As1 Ca2 Ir1 (space group Amm2) | r²SCAN+rVV10 | volume: 23 Å³ per atom
Ga4 Se7 Sn1 (space group Pc) | the study of doping limits (r²SCAN+rVV10, against HSE06's band edges) | n-type doping limit below the conduction-band bottom: 0.57 eV | p-type doping limit above the valence-band top: 0.49 eV
Al4 Ga1 Pd4 (space group R-3m) | DFT-r2SCAN | volume: 15 Å³ per atom
O48 Sb1 W12 Y11 (space group P1) | r²SCAN+U (remark: the magnetic order is undecided) | largest atomic moment: 0.44 μB | magnetisation: 0.15 T | lead of parallel spins over the best other order: 0.0 meV per magnetic atom
La3CdP3Te (space group R3m) | DFT-r2SCAN | volume: 29 Å³ per atom
(100) Al1 Ge3 Ru4 surface (space group Pmmm) | the study of adsorption in BEEF-vdW (on RPBE's structures) | spread of the adsorption energy of H over BEEF-vdW's ensemble: 0.10 eV | spread of the adsorption energy of S over BEEF-vdW's ensemble: 0.16 eV | spread of the adsorption energy of H less that of S over BEEF-vdW's ensemble: 0.17 eV
Ba3 O8 (space group C2/m) | DFT-r2SCAN | largest atomic moment: 0.55 μB | magnetisation: 0.00 T | lead of parallel spins over the best other order: -6.6 meV per magnetic atom
(001) B1 Co8 P3 Pt16 surface (space group P4/mmm), slab: large | DFT-r2SCAN | adsorption energy of H2O by r2SCAN: -0.47 eV
Bi4 Co4 Mn2 Nb1 (space group P4/mmm) | DFT-r2SCAN | volume: 20 Å³ per atom
(40-3) Ni5 Pd7 surface (space group C2/m) | DFT-r2SCAN | surface energy: 1.6 J/m²
Rb2 Sn1 Te4 Zn1 (space group I-42m) | r²SCAN+rVV10 | energy of formation: -0.8 eV per atom
ordered BeGe0.5Si0.5N2 (space group I-42m) | DFT-r2SCAN | shear modulus: 174 GPa | Young's modulus: 417 GPa
Ti3B2N2 (space group R-3m) | DFT-r2SCAN | bulk modulus: 278 GPa
Ba24 Cu1 Hf5 O36 (space group P-1) | r²SCAN0 | volume: 18 Å³ per atom
Ba2 Cu2 Te1 (space group R-3m) | DFT-PBEsol | density: 5.81 g/cm³ | energy above competing phases: 122 meV/atom | states at Fermi level: 0.36 per eV per atom
Al5As3S3 (space group Pc) | r²SCAN+rVV10 | net moment: 0.0 μB per atom
Cs1 Hf6 N12 Zr3 (space group C2/m) | DFT-r2SCAN | net moment: 0.0 μB per atom
Bi30 Pb1 S8 Se40 Tc1 (space group P1) | r²SCAN+rVV10 | density: 7.00 g/cm³
Ca2 Hf1 O13 Si3 Y2 (space group P-1) | r²SCAN+rVV10 | shear modulus: 68 GPa | Young's modulus: 175 GPa
Sr2CoRuO6 (space group P4/mbm) | DFT-r2SCAN | energy of formation: -2.1 eV per atom
In1 Na3 O3 (space group Pnma) | DFT-r2SCAN | volume: 14 Å³ per atom
Pd6Si2As (space group P-62m), (11-21) surface | DFT-r2SCAN (remark: on the PdAs side of (11−21)) | barrier to splitting gaseous H2S in r2SCAN: 0.00 eV
Nb5In2Te2 (space group I4/mmm) | DFT-PBEsol | bulk modulus: 77 GPa
As2 Ga1 Ge1 Rh4 (space group P1) | r²SCAN+rVV10 | volume: 15 Å³ per atom
Ga1 Ru4 Sc4 (space group I4mm) | DFT-r2SCAN | bulk modulus: 148 GPa
(120) As2 Be1 Sn1 surface (space group Pna2_1) | DFT-r2SCAN | surface energy: 0.7 J/m²
Ba4Pb2CuTi4TaNb2O22 (space group P4/mmm), (001) surface, on: cation | DFT-r2SCAN | adsorption energy of H2O on a metal or metalloid ion: -0.91 eV | adsorption energy of NH3 on a metal or metalloid ion: -1.17 eV | adsorption energy of H2O on a metal or metalloid ion less that of NH3: 0.26 eV
Ag7 Gd1 Se8 Sn3 Te4 Zn1 (space group P1) | r²SCAN+rVV10 | volume: 28 Å³ per atom
Y4BiSe4 (space group I4/m) | DFT-r2SCAN | volume: 28 Å³ per atom
As2 S4 Sn3 Te2 (space group R-3m) | r²SCAN+rVV10 | bulk modulus: 44 GPa
Ca12 O13 Pb1 (space group I4/m) | the study of doping limits (r²SCAN, against HSE06's band edges) | p-type doping limit above the valence-band top: -0.07 eV | n-type doping limit below the conduction-band bottom: 2.27 eV
Ba4Sr5B6N12 (space group P-43m) | an estimate of Ce³⁺'s light (r²SCAN+U ΔSCF and a learned potential's force constants) | estimated Stokes shift of Ce³⁺: 0.23 eV | estimated width of each of Ce³⁺'s two emission bands at 300 K: 203 meV